DFT results

SO2 (sulfurous anhydride) in Aea2 (under 1 GPa) was studied in G0W0+BSE, where its EB of the lowest-lying direct exciton equals 3.614 eV, its first bright exciton energy EX equals 3.586 eV and its BSE refractive index at 589 nm equals 1.587. Measurements on SO2 (Aea2) find a refractive index of 1.48 (film, at 670 nm, 85 K, two-angle laser interferometry).
Within DFT (PBEsol), Pd4PtFeMn4 in P4mm (remark: not the ground state) is found to have a DOS within ~0.2 eV of EF of 0.547 states/eV per atom, a spin polarization ratio near the Fermi energy of -11.31 %, an isotropic shear modulus μ (Hill approximation) of 63.14 GPa, a Hill Young's modulus EH of 168.4 GPa, a C11 of 234.9 GPa and a C12 of 109.6 GPa.
Mg3NiMn2 in P4/mmm was studied in MACE-MPA-0 (machine-learned potential) (remark: without LO-TO splitting), where its maximum zone-center phonon frequency (no LO-TO splitting) equals 241 1/cm.
Within TPSS, RhCoCr4 in F-43m (remark: doubtful: it includes the strain energy of another functional's geometry) is found to have a heat of formation of 0.14 eV/atom.
Ni4Pt3Ge4 in P3m1 (+0.8% strain applied along the [0001] axis) was studied in r2SCAN meta-GGA, where its average volume per atom equals 14.2 A^3/atom.
Within r2SCAN meta-GGA, Cu2V3Ta in P-1 is found to have an average volume per atom of 13.6 A^3/atom.
PdCo5Fe in R3m was studied in PET-OMat-S (machine-learned potential), where its heat of formation equals 0.07 eV/atom.
PtSrH4 in Immm was studied in DFT-LDA, where its incompressibility equals 50 GPa.
C10H6In2F4N4 in C2/m was studied in HSE06+D3, where its mean distance between the indium site and the 4 closest atoms equals 2.047 Å.
Within DFT-LDA, Ni2CoV2Si4 in P3m1 is found to have a DOS within ~0.2 eV of EF of 0.638 states/eV per atom, a spin polarization ratio near the Fermi energy of 39.78 % and a max. atomic spin moment ms of 0.483 Bohr magnetons.
Within PET-OMat-S (machine-learned potential), SnFeAgSe4 in Imma is found to have an average volume per atom of 23.0 A^3/atom.
AgCo4Ru2 in R3m was studied in DFT (PBEsol), where its DOS within ~0.2 eV of EF equals 1.320 states/eV per atom, its spin polarization ratio near the Fermi energy equals -25.65 % and its max. atomic spin moment ms equals 1.682 Bohr magnetons.